[DFT (PBE)] In2PAs (space group #115), +1% uniaxial strain along [100]: calculated energy band gap = 0.00 eV
[rev-vdW-DF2] ZnPbS2 (space group P4mm), at 3 GPa: calculated energy band gap = 0.00 eV
[PW91] RuZrTiN3 (space group #156): calculated energy band gap = 0.00 eV
[mBJ] chalcopyrite CuGaSe2 (space group I-42d), +1% uniaxial strain along [110]: calculated energy band gap = 1.02 eV; vs lab value: unstrained CuGaSe2 (chalcopyrite, I-42d): band gap 1.63 eV (298 K, one of two listed values)
[rSCAN] 3R-MoSSe (space group #160): calculated energy band gap = 0.77 eV; vs lab value: MoSSe (P3m1): band gap 1.96 eV (film, 1 layer, 13 K, scanning tunnelling spectroscopy)
[HSE06@PBE] LaY2LuO6 (space group #8): calculated energy band gap = 5.44 eV
[GW (G0W0 from PBE)] LiZnAs (space group #216), on the lattice of LiZnP: calculated energy band gap = 1.37 eV; vs lab value: unstrained LiZnAs (F-43m): band gap 1.51 eV (300 K, optical absorption edge)
[GW (G0W0 from PBE)] Al4Sb3P (space group #215): calculated energy band gap = 1.42 eV
[DFT (PBEsol)] 4H-SiC (space group P63mc), +0.8% uniaxial strain along [1-100]: calculated energy band gap = 2.07 eV; vs lab value: unstrained SiC (4H, P63mc): band gap 3.23 eV (approximate)
[DFT (PBE)] K2BaSi4 (space group #46), +2.4% uniaxial strain along [010]: calculated energy band gap = 1.21 eV
[DFT-LDA] La2Ti2O7 pyrochlore, +1% uniaxial strain along [110]: calculated energy band gap = 2.72 eV; vs lab value: unstrained La2Ti2O7 (monoclinic perovskite, P21): band gap 3.8 eV
[HSE06 hybrid DFT] Mg2Cd2SeTe3 (space group #38), +1% uniaxial strain along [001]: calculated energy band gap = 1.92 eV
[GLLB-SC] HfZr2GeO8 (space group #82): calculated energy band gap = 7.25 eV
[HSE06@PBE] W3S5Se (space group Cm), +1% biaxial strain in the (001) plane: calculated energy band gap = 1.29 eV
[DFT (PBEsol)] Cs2RbAsBr6 (space group #225), +1.5% biaxial strain in the (001) plane, other dimensions held: calculated energy band gap = 2.85 eV
[AM05] Sr2HgH6 (space group I4/mmm): calculated energy band gap = 0.00 eV
[rSCAN] BaSrZr2O6 (space group #25): calculated energy band gap = 3.80 eV
[GW (G0W0 from PBE)] ZrS2 (space group #164): calculated energy band gap = 1.47 eV; vs lab value: band gap 1.68 eV (C6, indirect)
[r2SCAN meta-GGA] ZrHf7Si8 (space group Pmmm), on the lattice of ZrTi7Si8: calculated energy band gap = 0.00 eV
[PBE0] TiSi2O6 (space group #5), -2.4% biaxial strain in the (001) plane: calculated energy band gap = 6.91 eV
[DFT-LDA] YZrS2 (space group #166): calculated energy band gap = 0.00 eV
[PW91] CrTiCO (space group #8), on the lattice of CrTiCN: calculated energy band gap = 0.00 eV
[DFT (PBEsol)] Zn5S4Se (space group R3m), +2% uniaxial strain along [0001]: calculated energy band gap = 1.41 eV
[HSE06@PBE] Sr2ZrSnO6 (space group #87), -0.75% biaxial strain in the (001) plane: calculated energy band gap = 6.12 eV